Computed values

formula  symmetry  case  theory  average volume per atom [Å³/atom]  lab value
cubic Ba1 Cr4 In1 O7  #216  -  MACE-MPA-0 (machine-learned potential)  14.7  -
tetragonal Ca4 Hf3 O10  #139  -  MACE-MPA-0 (machine-learned potential)  14.0  -
monoclinic S1 Se5 Sn2 Zn4  #8  -  PET-MAD-S 1.6 (machine-learned potential)  25.6  -
triclinic C$_{16}$H$_{2}$Br$_{2}$F$_{10}$N$_{4}$  #2  under 4 GPa  rVV10  10.4  C16H2Br2F10N4 (P-1) at ambient pressure: volume = 12.45 Å³/atom (100 K, diffraction)
Ti2Fe3Al  P4/mmm  +1% uniaxial strain along [001]  WC  12.2  -
triclinic C$_{10}$H$_{6}$Br$_{2}$AgI$_{4}$N$_{2}$  #2  under 1 GPa  r2SCAN+D3(BJ)-ATM  17.1  -
orthorhombic Bi1 Co1 La4 Sb1  #38  -  MACE-MPA-0 (machine-learned potential)  30.0  -
monoclinic Cd1 Hg1 Se1 Te4 Zn3  #6  uniaxial strain ε = -3% along [010]  SevenNet-l3i5 (machine-learned potential)  30.7  -